Simulation summary

With r²SCAN, we obtain for GdTa2Ge2 in I4/mmm a mean atomic volume of 20 Å3/atom.

Calculations on Hf$_2$NbRe$_3$ in Amm2 with r²SCAN yield a mean atomic volume of 18 Å3/atom.

With r2SCAN+rVV10, we obtain for Pb$_3$(PF$_6$)F$_5$ in C2/m a mean atomic volume of 14 Å3/atom.

Experiment gives LiHS (Ama2) a volume of 15.90 Å³/atom (diffraction). Calculations on LiHS (lithium hydrogen sulfide) in Ama2 with GGA-PBE yield a mean atomic volume of 16 Å3/atom.

Calculations on VReBr$_6$ in R-3 with r2SCAN+U yield a mean atomic volume of 27 Å3/atom.

With r2SCAN+rVV10, we obtain for Pb$_2$InSbO$_6$ in R3 a mean atomic volume of 14 Å3/atom.

With r2SCAN+D4, we obtain for OH$_2$I$_2$ in P2$_1$ (treated as non-magnetic) a mean atomic volume of 25 Å3/atom.

With r2SCAN+rVV10, we obtain for TlMn$_3$O$_6$ in C2/m a mean atomic volume of 12 Å3/atom.

Calculations on Pd$_3$TeO$_6$ in P-3m1 with HSE06+D3 yield a mean atomic volume of 13 Å3/atom.

With r2SCAN+rVV10, we obtain for Hf$_3$TeSe$_5$ in P31m a mean atomic volume of 26 Å3/atom.

With r²SCAN, we obtain for La$_2$Bi in I4/mmm a mean atomic volume of 35 Å3/atom.

With r2SCAN+rVV10, we obtain for Cs4SbCl in P4/mmm a mean atomic volume of 53 Å3/atom.